First-principles data

compound	symmetry	case	theory	remark	result	observed
BiSb$_{3}$Se$_{2}$Te$_{4}$	-	freestanding sheet, biaxial in-plane strain ε = +1%	HSE06@PBE	-	electron affinity 4.44 eV	-
monoclinic Ru$_{2}$TiHfO$_{8}$	No. 10	-	r2SCAN meta-GGA	-	lattice constant a 4.623 Å; lattice constant b 3.102 Å; lattice constant c 9.249 Å; density 6.967 g/cm³; mean distance to the nearest neighbour 1.985 Å; β of the conventional cell 90.03 °	-
orthorhombic SnTiSrBaO$_{6}$	No. 47	biaxially strained by +2.4% in the (100) plane	PET-MAD-S 1.6 (machine-learned potential)	-	energy relative to the unstrained cell 15.41 meV/atom; mean in-plane stress, positive in tension 7.515 GPa	-
tetragonal BaTiO3	P4mm	-3% uniaxial strain along [001], other dimensions held	DFT (PBE)	without LO-TO splitting	highest zone-center phonon 531 cm⁻¹	unstrained BaTiO3 (P4mm): highest zone-centre phonon 515 cm⁻¹ (single crystal, Raman)
trigonal MoCrN$_{2}$	No. 164	biaxially strained by +2% in the (0001) plane	revTPSS	-	density of states within about 0.2 eV of the Fermi level 0.677 states/eV per atom; mean Fermi velocity 4.236 10⁵ m/s	-
SnPbO$_{2}$	-	freestanding sheet	WC	-	calculated smallest direct gap 2.743 eV	-
hexagonal WVS4	No. 187	-	optB86b-vdW	-	density of states within about 0.2 eV of the Fermi level 0.344 states/eV per atom; spin polarisation near the Fermi level -33.13 %; largest spin moment on one atom 0.645 μB	-
TiO2	Fm-3m	on the lattice of ZrO2	DFT (PBE)	-	hole mass (harmonic mean over directions) 0.571 m_e	unstrained TiO2 (anatase, I41/amd): hole mass 0.8 m_e
monoclinic CoRhRu$_{2}$	No. 10	[100], [010] shear strain component = +1.12%	rVV10	-	density of states within about 0.2 eV of the Fermi level 1.314 states/eV per atom; mean Fermi velocity 4.085 10⁵ m/s; energy relative to the unstrained cell 0.918 meV/atom; shear stress 1.950 GPa	-
AlBi2ScO6	R3, #146	+1% biaxial strain in the (0001) plane	SevenNet-l3i5 (machine-learned potential)	-	energy relative to the unstrained cell 2.393 meV/atom; mean in-plane stress, positive in tension 2.930 GPa	-
monoclinic Lu$_{2}$La$_{2}$N$_{3}$F$_{3}$	No. 6	biaxially strained by -2% in the (001) plane	HSEsol	-	calculated band gap 2.19 eV	-
ZrNbO4	P-4m2	-	vdW-DF-cx	-	calculated band gap 0.00 eV	-